Calculations on ZnAl6SnN8 in Pm (-3% uniaxial strain along [010]) with GGA-PBE yield a hole eff. mass (directional harmonic avg.) of 0.697 m_0, a strain energy of 9.293 meV atom⁻¹ and a tension-positive uniaxial stress of -8.751 GPa.
Calculations on In6PAs5 in P3m1, #156 with LDA yield an average volume per atom of 27.2 Å3/atom.
Calculations on Cd2SeTe in P-4m2, #115 with PET-MAD-S 1.6+D3(BJ) (machine-learned potential) yield an energy relative to the R3m ordering of -5.306 meV atom⁻¹.
With r2SCAN+D3(BJ), we obtain for In7GaTe4Se4 in Pm, #6 (uniaxial strain ε = +2% along [100]) an average volume per atom of 32.4 Å3/atom.
With PET-OMat-S (machine-learned potential), we obtain for GaAlS3 in Cc, #9 (-0.75% isotropic strain within the (001) plane) an average volume per atom of 22.5 Å3/atom.
Calculations on Fe3O2F4 in Pmn2_1, #31 with GGA-PBE (remark: not the ground state) yield a largest local spin magnetic moment μ_spin of 3.993 μ_B.
With PET-MAD-S 1.6 (machine-learned potential), we obtain for Ta2O5 in Cmmm an average volume per atom of 13.8 Å3/atom. As measured, Ta2O5 (Pmmm) has a volume of 12.73 Å³/atom (diffraction).
Calculations on Zr4Co7Ge6 in Im-3m, #229 ((001)-plane biaxial strain: +1.6%, cell clamped out of plane) with GGA-PBEsol yield a mean density of states in a window of roughly ±0.4 eV centred on EF of 0.522 states/eV per atom, a strain energy of 9.194 meV atom⁻¹ and a mean in-plane normal stress in the tension-positive convention of 6.404 GPa.
With GGA-PBE, we obtain for SiGe in I-4m2, #119 a D_calc of 4.856 g/cm³, a ⟨dNN⟩ of 2.600 Å, a lattice parameter a of 5.017 Å, a c lattice constant of 2.737 Å and a mean distance d_avg of the 6 nearest atoms from the Ge site of 2.646 Å.
Calculations on PbTiO2S in P4/mmm, #123 with GGA-PBE yield an average volume per atom of 15.7 Å3/atom.
Calculations on KNaI2 in R-3m, #166 with GGA-PBEsol yield a bulk modulus B of 14 GPa.
With GGA-PBE, we obtain for AgScPt3O8 in R3m, #160 a calculated band gap of 1.18 eV.
With GGA-PBEsol, we obtain for SiC in P6_3/mmc, #194 an E_form of 0.43 eV atom⁻¹. When SiC (3C, F-43m) is measured, the formation enthalpy is -62.7 kJ/mol (298 K).
With r²SCAN, we obtain for Fe3CoNi8 in P2/m, #10 a mean density of states in a window of roughly ±0.4 eV centred on EF of 0.524 states/eV per atom, a DOS spin polarization near EF of -47.67 % and a largest local spin magnetic moment μ_spin of 3.091 μ_B.
Calculations on δ-NbN with CHGNet 0.3.0 (machine-learned potential) yield a c11 of 279.1 GPa, a c12 of 207.3 GPa and a c44 of -1.57 GPa. Measurements on NbN (Fm-3m) find a C11 of 608 GPa (295 K, neutron scattering), a C12 of 134 GPa (295 K, neutron scattering) and a C44 of 117 GPa (295 K, neutron scattering).
Calculations on cubic BaTiO3 (optimized from Pm-3m input geometry) with GGA-PBE yield an E_form of -3.06 eV atom⁻¹. Experiment gives BaTiO3 (P4mm) a formation enthalpy of -1659.8 kJ/mol (298 K).
With r²SCAN, we obtain for YRe2FeO8 in P2/c a total magnetic moment per atom of 0.08 μB per atom.
Calculations on FeCo2NiB2 in Cm, #8 with GGA-PBEsol yield an average volume per atom of 8.5 Å3/atom.
Calculations on Ba2ZrTiO6 in Pmm2, #25 (at a pressure of 6 GPa) with GLLB-SC yield a calculated band gap of 4.50 eV. Measurements on Ba2ZrTiO6 (alloy, Pm-3m) at ambient pressure find a band gap of 3.3 eV (diffuse reflectance).
With Stillinger-Weber (force field), we obtain for CdHgS2 in P-4m2 (remark: without LO-TO splitting) an ω_max(Γ) of 368 cm-1.
With GGA-PBEsol, we obtain for a nanosheet of Ge2PBr (-1% in-plane biaxial strain) an electron effective mass of 0.33 m_0.
Calculations on HgCd3S3Se in P3m1, #156 with optB88-vdW yield a c44 of 11.66 GPa, a Poisson's ratio (Voigt–Reuss–Hill average) of 0.386, an isotropic aggregate VP of 3.703 km/s, a vt (polycrystal) of 1.597 km/s and an elastic-constant Debye temperature TD of 178.7 K.
Calculations on a nanosheet of HgGaSSe (+2% in-plane biaxial strain) with r²SCAN yield a calculated band gap of 0.00 eV.
Calculations on TaMo in Cmmm, #65 (+0.75% isotropic strain within the (100) plane) with PET-OMat-S (machine-learned potential) yield a strain energy of 1.889 meV atom⁻¹ and a mean in-plane normal stress in the tension-positive convention of 2.397 GPa.